DFT results

Crystal, Symmetry, Case, Theory, Result, expt.
Ga3BP4, I-42m, I-42m site ordering, GLLB-SC, electron band mass 0.32 m₀, -
Nb6NiPt, Pm-3, -, HSE06, Hill-averaged Poisson ratio 0.301; longitudinal sound speed in the polycrystalline material 5.810 km s⁻¹; polycrystalline shear wave velocity 3.099 km s⁻¹; elastic Debye temperature θD 403.7 K, -
Nb3Mo3PbGe, R3, -, r2SCAN, lattice constant a 7.268 Å; lattice parameter c 8.923 Å; calculated density 10.33 g/cm³; average distance from each atom to its closest neighbor 2.591 Å; minimum first-shell coordination distance d_min of Ge 2.850 Å; distance from germanium to the furthest atom in its first coordination sphere 2.864 Å, -
La2CuO4, Cmce, -1.5% uniaxial strain along [010], r2SCAN, lattice constant a 5.333 Å; cell length b 12.93 Å; lattice parameter c 5.509 Å; calculated density 7.090 g/cm³; average distance from each atom to its closest neighbor 2.141 Å; minimum first-shell coordination distance d_min of O 1.921 Å, "La2CuO4 (Cmce): a = 5.37, b = 13.15, c = 5.406 Å (diffraction, on the paper's own axes); unstrained La2CuO4 (Cmce): density = 7.03 g/cm³ (single crystal, annealed in N2)"